Calculations on PbHg4S3Se2 [I4mm] with PBEsol yield an electronic DOS in a window of about ±0.2 eV centered on the Fermi energy of 0.357 states/eV per atom.

With rev-vdW-DF2, we obtain for ZrVSe$_{4}$ [P2/m] an electronic DOS in a window of about ±0.2 eV centered on the Fermi energy of 0.540 states/eV per atom, a spin polarization near E$_{F}$ of 71.07 % and a largest atomic spin magnetic moment of 1.170 μ_B.

With HSE06, we obtain for La2AlO2 [I4/mmm] an electronic DOS in a window of about ±0.2 eV centered on the Fermi energy of 0.692 states/eV per atom.

With r²SCAN+D3(BJ), we obtain for NbPt$_{2}$SSe$_{5}$ [P3m1] an electronic DOS in a window of about ±0.2 eV centered on the Fermi energy of 0.277 states/eV per atom.

Calculations on Fe$_{3}$CoPdNi [P4mm] with rMS-RPBEl yield an electronic DOS in a window of about ±0.2 eV centered on the Fermi energy of 0.909 states/eV per atom, a spin polarization near E$_{F}$ of -72.05 % and a largest atomic spin magnetic moment of 3.024 μ_B.

With r²SCAN, we obtain for GaB$_{2}$As$_{2}$Sb [Imm2] (+1% biaxial strain parallel to (100)) an electronic DOS in a window of about ±0.2 eV centered on the Fermi energy of 0.103 states/eV per atom, an energy difference ΔE with respect to the unstrained lattice of 2.461 meV per atom and an average in-plane stress (tensile positive) of 2.087 GPa.

With HSE06, we obtain for Pt [R-3m] an electronic DOS in a window of about ±0.2 eV centered on the Fermi energy of 1.214 states/eV per atom and a Fermi velocity averaged over the Fermi surface of 5.288 10⁵ m/s.

With r²SCAN+SOC, we obtain for CaRh$_{3}$Ga$_{2}$ [P6/mmm] an electronic DOS in a window of about ±0.2 eV centered on the Fermi energy of 0.492 states/eV per atom.

Calculations on TiCo2Sn [P4/mmm] (-1% biaxial strain in the (001) plane) with mBEEF yield an electronic DOS in a window of about ±0.2 eV centered on the Fermi energy of 0.224 states/eV per atom, a Fermi velocity averaged over the Fermi surface of 5.329 10⁵ m/s, a spin polarization near E$_{F}$ of 58.05 % and a largest atomic spin magnetic moment of 1.278 μ_B. In experiments on unstrained TiCo2Sn (Fm-3m), the ordered moment is 1.03 μB (for Co, Moment per Co).

Calculations on PtPdGeSi [Pm] (under uniaxial strain of -1% in the [001] direction) with PBEsol yield an electronic DOS in a window of about ±0.2 eV centered on the Fermi energy of 0.247 states/eV per atom, an energy difference ΔE with respect to the unstrained lattice of 0.651 meV per atom and a σ (uniaxial, tension positive) of -1.466 GPa.

Calculations on Zr$_{2}$CoNi$_{3}$Ge$_{3}$ [Amm2] (ε$_{biax}$ = +2% in the (001) plane, all other strains zero) with HSE06 yield an electronic DOS in a window of about ±0.2 eV centered on the Fermi energy of 0.437 states/eV per atom, an energy difference ΔE with respect to the unstrained lattice of 14.26 meV per atom and an average in-plane stress (tensile positive) of 7.741 GPa.

Calculations on TiWCo$_{4}$Ag$_{2}$ [P-4m2] with PBEsol yield an electronic DOS in a window of about ±0.2 eV centered on the Fermi energy of 0.438 states/eV per atom.

Calculations on Nb$_{3}$CrAl$_{2}$Ge$_{2}$ [P3m1] with LDA (remark: not the ground state) yield an electronic DOS in a window of about ±0.2 eV centered on the Fermi energy of 0.787 states/eV per atom, a spin polarization near E$_{F}$ of 4.94 % and a largest atomic spin magnetic moment of 0.783 μ_B.

Calculations on AgTeS$_{2}$ [Pmn2$_{1}$] (-1% biaxial strain parallel to (010)) with HISS+SOC yield an electronic DOS in a window of about ±0.2 eV centered on the Fermi energy of 0.113 states/eV per atom.

With HSE03, we obtain for SrAg$_{2}$ [P6/mmm] an electronic DOS in a window of about ±0.2 eV centered on the Fermi energy of 0.342 states/eV per atom and a Fermi velocity averaged over the Fermi surface of 8.416 10⁵ m/s.

Calculations on HfNiAl [P-62m] ([1-100] axis strained by -3.6%, remaining dimensions unchanged) with PBEsol yield an electronic DOS in a window of about ±0.2 eV centered on the Fermi energy of 0.435 states/eV per atom and a σ (uniaxial, tension positive) of -9.780 GPa.

With r²SCAN, we obtain for W$_{4}$AuGeC$_{2}$ [P-6m2] (in the Cr$_{4}$AuGeC$_{2}$ lattice) an electronic DOS in a window of about ±0.2 eV centered on the Fermi energy of 0.515 states/eV per atom.

Calculations on Ba$_{2}$NbSnO$_{6}$ [P4/mmm] with PBEsol yield an electronic DOS in a window of about ±0.2 eV centered on the Fermi energy of 0.277 states/eV per atom.

Calculations on Ta$_{4}$Pd [Fmmm] with PBEsol yield an electronic DOS in a window of about ±0.2 eV centered on the Fermi energy of 1.069 states/eV per atom.

With LDA, we obtain for WAu5 [P-62m] (+2.4% biaxial strain in the (0001) plane) an electronic DOS in a window of about ±0.2 eV centered on the Fermi energy of 0.539 states/eV per atom, an energy difference ΔE with respect to the unstrained lattice of 17.88 meV per atom and an average in-plane stress (tensile positive) of 6.949 GPa.

Calculations on Sc$_{3}$Ir$_{2}$Mg$_{3}$ [P-62m] with PBEsol yield an electronic DOS in a window of about ±0.2 eV centered on the Fermi energy of 0.694 states/eV per atom, a G$_{H}$ of 33.28 GPa, a Hill-averaged Young's modulus of 89.05 GPa, a single-crystal elastic constant C11 of 133.8 GPa, a single-crystal elastic constant C12 of 77.35 GPa and a single-crystal elastic constant C13 of 68.47 GPa.

With r²SCAN, we obtain for delta-WN [P-6m2] an electronic DOS in a window of about ±0.2 eV centered on the Fermi energy of 0.493 states/eV per atom and a Fermi velocity averaged over the Fermi surface of 7.317 10⁵ m/s.

Calculations on an atomically thin sheet of MgGe$_{12}$ with r²SCAN yield an electronic DOS in a window of about ±0.2 eV centered on the Fermi energy of 0.394 states/eV per atom.

Calculations on MgNbNi2 [Fm-3m] with TPSS yield an electronic DOS in a window of about ±0.2 eV centered on the Fermi energy of 0.980 states/eV per atom and a Fermi velocity averaged over the Fermi surface of 2.775 10⁵ m/s.

Calculations on Mg$_{3}$LiCu$_{2}$ [P4/mmm] (in the Mg$_{3}$LiAg$_{2}$ lattice) with PBEsol+D3(BJ) yield an electronic DOS in a window of about ±0.2 eV centered on the Fermi energy of 0.364 states/eV per atom.

With r²SCAN, we obtain for La$_{3}$FeIn [Pm-3m] an electronic DOS in a window of about ±0.2 eV centered on the Fermi energy of 0.865 states/eV per atom, a G$_{H}$ of 23.99 GPa, a Hill-averaged Young's modulus of 62.03 GPa, a single-crystal elastic constant C11 of 81.57 GPa, a single-crystal elastic constant C12 of 34.02 GPa and a single-crystal elastic constant C44 of 24.14 GPa.

Calculations on VMo$_{2}$Se$_{6}$ [P-31m] with r²SCAN yield an electronic DOS in a window of about ±0.2 eV centered on the Fermi energy of 0.340 states/eV per atom.

With LAK, we obtain for Ba2HfTaO6 [P4/mmm] an electronic DOS in a window of about ±0.2 eV centered on the Fermi energy of 0.252 states/eV per atom.

With SCAN, we obtain for Hf$_{2}$V$_{3}$Fe [R-3m] an electronic DOS in a window of about ±0.2 eV centered on the Fermi energy of 0.877 states/eV per atom.

With TM, we obtain for Co$_{2}$Ag$_{2}$Cu$_{3}$ [R3m] (under 3 GPa pressure) an electronic DOS in a window of about ±0.2 eV centered on the Fermi energy of 0.536 states/eV per atom, a spin polarization near E$_{F}$ of -44.79 % and a largest atomic spin magnetic moment of 1.781 μ_B.

With LDA, we obtain for NbTe$_{3}$ [Cmcm] an electronic DOS in a window of about ±0.2 eV centered on the Fermi energy of 0.418 states/eV per atom.

Calculations on MoCo$_{4}$Al$_{5}$ [P4/mmm] (-3% biaxial strain parallel to (100)) with WC (remark: doubtful: the average over energy may be far from the value at the Fermi level itself, and can even change the other way) yield an electronic DOS in a window of about ±0.2 eV centered on the Fermi energy of 0.590 states/eV per atom.